Calculated properties

RuPt2Cd (P4/mmm) by r²SCAN -> volume per atom 16 Å^3/atom
ScAlGe (Cmcm) by WC -> theoretical VBM–CBM gap 0.0 eV
YLuTa2O8 (C2) by GGA-PBEsol (remark: without LO-TO splitting) -> maximum zone-center phonon frequency (no LO-TO splitting) 807 cm⁻¹
ordered LiMg0.5Cd0.5P (P-4m2) by LDA -> theoretical smallest direct gap 1.303 eV
rock-salt tin telluride by LDA -> volume per atom 30 Å^3/atom [measured: volume = 31.45 Å³/atom (diffraction)]
Ti2AgCu (P4mm) by GGA-PBEsol -> ⟨ρλ⟩ (orientational average) 12.32 10⁻¹⁶ Ω m², ρλ perpendicular to the c-axis 10.67 10⁻¹⁶ Ω m², ρ × λ parallel to the c axis 17.83 10⁻¹⁶ Ω m², ν_H 0.304, longitudinal sound velocity v_l (polycrystalline) 5.516 km s⁻¹, polycrystalline transverse sound velocity 2.924 km s⁻¹
Ti2Au (I4/mmm) by rMS-RPBEl -> enthalpy of formation -0.4 eV per atom
ordered CaAl2Se0.5S3.5 (Pm) by HSE (remark: doubtful: it includes the strain energy of another functional's geometry) -> E_mix (ref. CaAl2Se4 and CaAl2S4, both Cccm) 4.430 meV/atom